Computed values

| Compound | Symmetry | expt. | Method | Remark | Result |
|---|---|---|---|---|---|
| BaBiAs | P21/m | - | HISS | - | calculated band-gap energy 0.00 eV |
| cotunnite-type stannous chloride | Pnma | density 3.951 g/cm³, a = 7.793, b = 4.43, c = 9.207 Å (diffraction, on the paper's own axes) | rVV10 | - | density 3.976 g/cm³; average distance from each atom to its closest neighbor 2.772 Å; lattice parameter a 7.745 Å; cell length b 4.440 Å; lattice constant c 9.212 Å; average Sn-site bond length (6 nearest neighbors) 2.943 Å |
| BiSc3SbTe | C2/c | - | DFT (PBEsol) | doubtful: it relaxed to a cell whose proportions differ from the given one's by over 8% | V/N 25.0 Å^3/atom |
| NiRu2W | I4/mmm | - | AM05 | - | formation energy per atom 0.03 eV per atom |
| PbB2HfSe6 | R-3 | - | HSE06 hybrid DFT | - | formation energy per atom -0.52 eV per atom |
| MoNbTi2N2 | Imm2 | - | DFT-LDA | doubtful: it includes the strain energy of another functional's geometry | formation energy per atom -1.18 eV per atom |
| Li2HgSiSe4 | I-42m | - | PBEsol+U | - | V/N 23.6 Å^3/atom |
| TiWSSe3 | P3m1 | - | BEEF-vdW | - | V/N 22.1 Å^3/atom |
| ZnN2F2 | C2/m | - | PBEsol+D3 | doubtful: the cell isn't fully relaxed | CBM effective mass 0.79 mₑ |
| Ag3Na2Br5 | C2/m | - | rev-vdW-DF2 | - | directionally averaged hole effective mass (harmonic mean) 0.855 mₑ |
| Mo3V2Hf | Cmmm | - | optB86b-vdW | - | near-Fermi-level density of states (DOS, window half-width ≈ 0.2 eV) 1.025 states/eV per atom |
| MgCd3S2Se2 | P3m1 | - | r2SCAN meta-GGA | - | lowest zone-centre optic mode frequency (negative when imaginary) 31.98 cm^-1; lattice thermal conductivity (κxx + κyy + κzz)/3 at room temperature 7.849 W m-1 K-1; in-plane (⊥ c) lattice thermal conductivity at room temperature 8.721 W m-1 K-1; κL,c(300 K) 6.104 W m-1 K-1; mean phonon thermal conductivity κph at room temperature, excluding phonon-isotope scattering 8.117 W m-1 K-1 |